Calculated properties

Compound	Space group	Case	Theory	Remark	Result	experiment
Zn2Mg2SeTe3	Pm	-	PET-OMAD-S (machine-learned potential)	-	bulk modulus 42 GPa	-
NbP (niobium phosphide)	I4_1md	(110) face, slab thickness = 3.5 Å	GGA-PBE	-	mean distance to the nearest neighbour 2.463 Å; distance between the film's outermost nuclei 2.793 Å; shortest distance between two atoms 2.441 Å	-
AlGaO3 (aluminum gallium oxide)	R3c	(11-20) face, slab thickness = 7.3 Å	GGA-PBEsol	-	electron affinity 4.8 eV	-
Zn2CdS2Se	I-4m2	neutral copper interstitial, 30-atom supercell	r²SCAN	-	largest shift of a host atom 0.093 Å	-
Zn3GaAl2In3O12	Cm	-	GGA-PBEsol	doubtful	hole mass (harmonic mean over directions) 1.447 m_e	-
Cu2O (copper oxide)	Pn-3m	(111) face, slab thickness = 7.3 Å	GGA-PBEsol	-	theoretical band gap 0.6 eV	bulk Cu2O (Pn-3m): band gap 2.17 eV (0 K, direct)
intermetallic K4PtPd	R-3m	-	r2SCAN+rVV10+SOC	doubtful	mean electron effective mass 0.41 m_e	-
GaAlSbBi	R3m	substitutional selenium on the antimony site, sublattice concentration 1/7	GGA-PBE	-	lattice constant a 4.465 Å; lattice constant c 21.94 Å; mean distance from the doped site to its 4 nearest neighbours 2.681 Å; change in volume per atom -0.309 %	-
HfPtGe2 (hafnium platinum germanide)	Pmn2_1	(100) face, slab thickness = 3.8 Å	r²SCAN	-	ionization energy 4.3 eV	-
SnGeSb4Te8	-	atomically thin sheet	GGA-PBEsol	-	lattice constant a 4.244 Å; lattice constant b 7.373 Å; mean distance to the nearest neighbour 2.978 Å; height between the outermost atoms 10.90 Å; mean distance from Te to its 3 nearest neighbours 3.000 Å	-
intermetallic MgIn5	P-62m	(10-10) face, slab thickness = 5.0 Å	r²SCAN	doubtful: it includes the strain energy of another functional's geometry	surface energy 0.5 J/m2	-
Sn2RhVTe6	-	sheet	GGA-PBE	-	density of states within about 0.4 eV of the Fermi level 0.447 states/eV per atom; spin polarisation near the Fermi level 61.64 %; largest spin moment on one atom 1.940 μB	-
Al3In5P2Sb6	Pm	substitutional nitrogen on the phosphorus site (next to 3 Al and 1 In), sublattice concentration 1/4	GGA-PBE	doubtful: it includes the strain energy of another functional's geometry	substitution energy 1.1 eV	-
Rb2SnF6 (rubidium tin fluoride)	P-3m1	(11-20) face, slab thickness = 9.3 Å	PW91	-	electron affinity 3.6 eV	-
SnZn2GeN4	Pc	neutral vacancy on the nitrogen sublattice (site 4 of 4), 32-atom supercell	r²SCAN	doubtful	net spin moment of the cell 1 μB	-
AlIn2P2Sb	Imm2	(100) face, slab thickness = 6.3 Å	GGA-PBEsol	-	surface energy 0.7 J/m2	-
intermetallic MoPt2	Immm	(001) face, slab thickness = 16.5 Å	GGA-PBE	-	density of states within about 0.2 eV of the Fermi level 0.767 states/eV per atom	-
cubic BiNa3	-	-	PET-OMat-S (machine-learned potential)	-	formation energy -0.4 eV/atom	BiNa3 (P63/mmc): formation enthalpy -191 kJ/mol
InGaSe2 (indium gallium selenide)	P-6m2	substitutional lead on the indium site, sublattice concentration 1/8	optB88-vdW	doubtful: the moment doesn't fit the electron count, so bands are partly filled on this k-mesh	net spin moment of the cell 0.778 μB; largest spin moment on one atom 0.112 μB	-
Al2Ga2As3Sb	R3m	(11-20) face, slab thickness = 10.4 Å	HSE	-	theoretical smallest direct gap 1.429 eV	-
Y2C electride	-	(11-20) face, slab thickness = 5.3 Å	r²SCAN	-	work function 3.0 eV	Y2C (R-3m): work function 2.9 eV (polycrystal, photoelectron spectroscopy)
Ga3Al5Te3Se3S2	Pm	-	PET-OMAD-S+D3(BJ) (machine-learned potential)	-	shear modulus (Hill average) 20.49 GPa; Young's modulus (Hill average) 51.56 GPa; highest zone-centre vibration of the computed cell 444.9 cm⁻¹; energy of mixing from Ga8Te3Se3S2 and Al8Te3Se3S2 in the Pm structure -19.76 meV/atom; Poisson's ratio (Hill average) 0.258	-
AlGa3Sb2As2	Pm	-	GGA-PBEsol	-	density 5.112 g/cm³; mean distance to the nearest neighbour 2.498 Å; lattice constant a 5.864 Å; lattice constant b 4.174 Å; lattice constant c 8.355 Å; β of the conventional cell 90.09 °	-
Ge3Si7	Cm	neutral Si vacancy (site 2 of 7), 30-atom cell, Si-rich	GGA-PBE	-	formation energy 3.4 eV	-